Computed values

When Zn2CdO3 (Imm2) is calculated with PBE0@PBE, the calculated band gap is 2.39 eV.
As measured, ZrSiO4 (I41/amd) has a band gap of 7.1 eV (estimate from synchrotron-excited luminescence spectra). When ZrSiO4 (I-4m2) is calculated with r2SCAN meta-GGA, the calculated band gap is 3.77 eV.
As measured, CdS (F-43m) has a band gap of 2.42 eV (sphalerite, 298 K). We ran GW (G0W0 from PBE) on zinc-blende CdS and found that its calculated band gap is 2.15 eV.
When a two-dimensional crystal of MoSeTe is calculated with GGA-PBE, the calculated band gap is 1.27 eV.
We ran GGA-PBE on Al2Tl (P-3m1) and found that its calculated band gap is 0.00 eV.
When CoNiSnSi (P4mm) (-1% biaxial strain in the (001) plane) is calculated with r2SCAN meta-GGA, the calculated band gap is 0.00 eV.
When unstrained Mo2C (phase not stated) is measured, the band gap is 0 eV (a metal, no gap). We ran GGA-PBEsol on Mo2C (Fd-3m) (on the lattice of Ti2C) and found that its calculated band gap is 0.00 eV.
We ran GGA-PBEsol on Li5AsO (F-43m) and found that its calculated band gap is 0.47 eV.
In the lab, BiI3 (R-3) shows a band gap of 1.73 eV. When BiI3 (C2/m) is calculated with HSE06@PBE, the calculated band gap is 2.92 eV.
When Ti2LaNaO6 (I-42m) ((001) plane strained biaxially by -1.2%) is calculated with HSE06 hybrid DFT, the calculated band gap is 3.61 eV.
As measured, Sr (fcc, Fm-3m) has a band gap of 0 eV (a metal, no gap). When Sr (Im-3m) is calculated with DFT-LDA, the calculated band gap is 0.00 eV.
When a two-dimensional crystal of SnSe is calculated with rev-vdW-DF2, the calculated band gap is 0.72 eV.
When Sn3Ni4Si (Pm) (+3% biaxial strain parallel to (010), zero out-of-plane strain) is calculated with GGA-PBEsol, the calculated band gap is 0.00 eV.
We ran GW (G0W0 from LDA) on TiPbO3 (Amm2) and found that its calculated band gap is 3.36 eV.
When hexagonal-diamond Ge (P63/mmc) ((0001) plane strained biaxially by +3.6%) is calculated with rev-vdW-DF2, the calculated band gap is 0.00 eV.
When a two-dimensional crystal of MoWO6 is calculated with HSE06 hybrid DFT, the calculated band gap is 2.48 eV.
We ran HSE06@PBE on Cd2ZnSe2Te (P3m1) and found that its calculated band gap is 1.22 eV.
When Zr3N2O3 (Cmc21) (+2% biaxial strain parallel to (100), zero out-of-plane strain) is calculated with DFT-LDA, the calculated band gap is 2.72 eV.
In the lab, unstrained CdTe (F-43m) shows a band gap of 1.45 eV (298 K). When cubic CdTe (F-43m) (uniaxial strain ∥ [001]: +1.2%) is calculated with GGA-PBEsol, the calculated band gap is 0.65 eV.
We ran r2SCAN meta-GGA on PtZrSi4 (Amm2) (12 GPa) and found that its calculated band gap is 0.00 eV.
Measurements on unstrained Al5C3N (alloy, P63/mmc) find a band gap of 2.2 eV. When Al5C3N (P63/mmc) (+1% uniaxial strain along [0001]) is calculated with PBE0@PBE, the calculated band gap is 3.03 eV.
We ran DFT-LDA on Al2GaYN4 (P-42m) (uniaxial strain ∥ [001]: -0.5%) and found that its calculated band gap is 1.91 eV.
We ran HSE06 hybrid DFT on BiInSc2O6 (Cm) and found that its calculated band gap is 3.47 eV.
In experiments on Ga0.75Al0.25As (alloy, F-43m), the band gap is 1.81 eV (film, 300 K, direct, reflectivity). We ran GW (G0W0 from PBEsol) on AlGa3As4 (P-4m2) and found that its calculated band gap is 1.50 eV.